hexagonal Sc2Co3Al (space group P63/mmc) by MACE-MPA-0 (machine-learned potential) -> volume 14.2 Å³ per atom
trigonal SrYZn2Ga2 (space group P-3m1) by DFT (PBEsol) -> volume 21.7 Å³ per atom
monoclinic ordered In0.2Ga0.4Al0.4Sb (space group Cm) by DFT (PBEsol) -> volume 29.9 Å³ per atom
triclinic Al3Ga2NP4 (space group P1) by DFT (r2SCAN) -> volume 17.9 Å³ per atom
monoclinic ordered Hf0.5Ti1.5Ni2GaBi (space group C2) by hybrid DFT (HSE06) -> volume 16.9 Å³ per atom
monoclinic YPdGe2 (space group P21/m) by MACE-MPA-0 (machine-learned potential) -> volume 19.9 Å³ per atom
triclinic Bi3SbP4S4 (space group P1) by r2SCAN+D3(BJ) -> volume 26.5 Å³ per atom
CaAuZn2 (space group Cmcm) by PET-MAD-S 1.6 (machine-learned potential) -> volume 19.5 Å³ per atom
tetragonal La3ZnIn2 (space group P4/mmm) by DFT (r2SCAN) -> volume 29.5 Å³ per atom
Ti4Ru (space group R-3m) by DFT (r2SCAN) -> volume 15.9 Å³ per atom
monoclinic BaScAuTe3 (space group P21/m) by hybrid DFT (HSE06) -> volume 31.1 Å³ per atom
monoclinic Cu6Zn5Ge (space group P2/m) by DFT (PBEsol) -> volume 12.5 Å³ per atom
BaCu2InSe2S2 (space group Fmm2) by DFT (PBEsol) -> volume 23.0 Å³ per atom
trigonal CeH2P2O6 (space group P-3m1) by MACE-MPA-0+D3(BJ) (machine-learned potential) -> volume 14.9 Å³ per atom [measured: volume = 14.28 Å³/atom (293 K, diffraction)]
orthorhombic niobium-germanium (Nb3Ge) (space group Cmcm) by DFT (r2SCAN) -> volume 17.1 Å³ per atom [measured: Nb3Ge (Pm-3n): volume = 17.25 Å³/atom (diffraction)]
tetragonal HfVAu4 (space group P4/mmm) by DFT (r2SCAN) -> volume 17.6 Å³ per atom
orthorhombic ordered Cd0.75Zn0.25S0.25Se0.75 (space group Amm2) by B3PW91 -> volume 26.7 Å³ per atom
hexagonal FeZn2Al3Ga3 (space group P-62m) by PET-OMat-S (machine-learned potential) -> volume 15.6 Å³ per atom
trigonal TaWN2 (space group P3m1) by DFT (PBEsol) -> volume 12.2 Å³ per atom
BaPdCl4 (space group Pbcn) by r2SCAN+D3(BJ) -> volume 26.7 Å³ per atom [measured: volume = 27.02 Å³/atom (diffraction)]
tetragonal La2Sc2Ge2N (space group I4/mmm) by DFT (r2SCAN) -> volume 22.2 Å³ per atom
tetragonal Fe5Pt3PdNi (space group P4mm) by DFT (r2SCAN) -> volume 13.4 Å³ per atom
orthorhombic nickel disulfide (NiS2) (space group Pnnm) by DFT (PBEsol) -> volume 14.4 Å³ per atom [measured: NiS2 (Pa-3): volume = 15.32 Å³/atom (295 K, diffraction)]
triclinic Zn5HgS6 (space group P1) by PET-MAD-S 1.6+D3(BJ) (machine-learned potential) -> volume 18.3 Å³ per atom
monoclinic Ag7CuAu (space group Cm) by r2SCAN+SOC -> volume 16.7 Å³ per atom
Mg2Pt4AlGa3 (space group Fmm2) by DFT (PBEsol) -> volume 16.6 Å³ per atom
orthorhombic LaYZn4Ga4 (space group Cmmm) by PET-OMat-S (machine-learned potential) -> volume 19.4 Å³ per atom
ScBiS2 (space group C2/c) by DFT (PBEsol) -> volume 23.9 Å³ per atom
tetragonal NbAlCo2 (space group I-4m2) by SG4 -> volume 12.7 Å³ per atom
hexagonal VIrGa (space group P-62m) by DFT (PBEsol) -> volume 13.8 Å³ per atom
monoclinic ordered Cd0.2Zn0.8Se0.8Te0.2 (space group C2) by DFT (r2SCAN) -> volume 25.0 Å³ per atom
monoclinic Cu2CdGeSSe3 (space group Cm) by MACE-MPA-0+D3(BJ) (machine-learned potential) -> volume 22.0 Å³ per atom